Simulation summary

ScRuZn5 [P4/mmm], +2.4% biaxial strain in the (001) plane, other dimensions held / MACE-MPA-0 (machine-learned potential) (remark: doubtful: it relaxed to a cell whose proportions differ from the given one's by over 8%) / energy relative to the unstrained cell 9.961 meV/atom / mean in-plane stress, positive in tension 3.609 GPa
Ti2FeVMn4N2 [#139] / PBEsol / density of states within about 0.2 eV of the Fermi level 0.988 states/eV per atom / largest spin moment on one atom 0.512 μB
Ca4H6BrCl [#12], +1.5% uniaxial strain along [010] / PBEsol / hole mass (harmonic mean over directions) 0.205 m_e / energy relative to the unstrained cell 0.532 meV/atom / uniaxial stress, positive in tension 1.093 GPa
Ir3P2 [#115] / RPA@r²SCAN / energy of formation -0.27 eV/atom
NbBaP2O8 [#164] / MACE-MPA-0 (machine-learned potential) / volume 15.4 Å³/atom
NbS2 (niobium disulfide) [#12] / optB88-vdW (remark: doubtful: it includes the strain energy of another functional's geometry) / energy of formation -1.31 eV/atom; vs measured: NbS2 (phase not stated): formation enthalpy = -356 kJ/mol (298.15 K)
ReO3-type tungsten trioxide / PET-OMAD-S (machine-learned potential) / volume 13.8 Å³/atom; vs measured: WO3 (P21/c): volume = 13.24 Å³/atom (diffraction)
MgK2C2O6 [#166] / rSCAN / volume 11.8 Å³/atom
YLuCu4O8 [I-4] / r²SCAN / density of states within about 0.4 eV of the Fermi level 0.240 states/eV per atom / spin polarisation near the Fermi level 87.62 % / largest spin moment on one atom 0.322 μB
Bi3AlO [Pm-3m] / HSE03 / calculated band gap 0.00 eV
Rb2AlGaS4 [C2] / LDA (remark: doubtful: this method may have relaxed the cell to another structure than the given one) / hole mass (harmonic mean over directions) 1.697 m_e
Co3LaBa2O7 [#1] / PBE+U / energy of formation -2.33 eV/atom
Ni3Pt3FeMn [#12] / r²SCAN / density of states within about 0.2 eV of the Fermi level 0.475 states/eV per atom / spin polarisation near the Fermi level -31.07 % / shear modulus (Hill average) 103.0 GPa / Young's modulus (Hill average) 266.1 GPa / largest spin moment on one atom 3.908 μB / Poisson's ratio (Hill average) 0.291
Ga2S2Te [#109], -3% biaxial strain in the (110) plane / PBEsol / mean electron mass 0.35 m_e
In2CoAu2Ag [#156] / MACE-MPA-0 (machine-learned potential) / elastic constant C11 142.3 GPa / elastic constant C12 102.0 GPa / elastic constant C13 72.29 GPa / elastic constant C33 157.3 GPa / elastic constant C44 12.05 GPa
HfPbK2Se4 [#10] / LDA (remark: doubtful: it includes the strain energy of another functional's geometry) / energy of formation -1.14 eV/atom
C3Cl3N3 [#15] / LDA (remark: doubtful: it includes the strain energy of another functional's geometry) / energy of formation -0.19 eV/atom
Ba3MnBi2O9 [P-3m1] / HSE06 / calculated band gap 0.00 eV
AgSi2AsP2 [Cc] / PET-OMat-S (machine-learned potential) (remark: without LO-TO splitting) / top optical phonon 487 cm-1
Cd3MgSSe3 [#156], -1.5% biaxial strain in the (0001) plane / BLYP / calculated smallest direct gap 0.942 eV
VZr3CN3 [#123] / r²SCAN (remark: not the ground state) / calculated band gap 0.00 eV
FePt8 [I4/mmm] / SOGGA / density of states within about 0.2 eV of the Fermi level 0.951 states/eV per atom / spin polarisation near the Fermi level -3.32 % / largest spin moment on one atom 3.218 μB
AlPd5 [#123] / PBEsol / density 10.79 g/cm³ / mean distance to the nearest neighbour 2.644 Å / lattice constant a 2.807 Å / lattice constant c 10.92 Å / mean distance from the Pd site to its 12 nearest neighbours 2.752 Å
Mg5TeSe4 [Immm] / HSE06 / calculated band gap 1.63 eV
MoTiCN [#123], on the lattice of TiZrCN / r²SCAN / density of states within about 0.2 eV of the Fermi level 0.616 states/eV per atom / mean Fermi velocity 5.272 10⁵ m/s
Mg2PbSe2Te [#156] / B1WC / calculated band gap 1.30 eV
CuCoIrW [#216] / PBEsol+SOC (remark: doubtful) / net moment 0.26 μB/atom
C5H4N2O3Se2 [#2], at 1.5 GPa / revPBE0 / calculated band gap 3.66 eV
PbCd3Te4 [#215] / PBEsol / bulk modulus 37 GPa
InLaCa2S4 [#10], +2.4% biaxial strain in the (001) plane, other dimensions held / r²SCAN / calculated band gap 0.31 eV
NaBaTiBiO6 [F-43m], +0.5% biaxial strain in the (001) plane / SevenNet-0+D3(BJ) (machine-learned potential) / energy relative to the unstrained cell 0.596 meV/atom / mean in-plane stress, positive in tension 1.381 GPa
FeRuBa2O6 [#225], -1.5% uniaxial strain along [111] / r²SCAN / volume 12.9 Å³/atom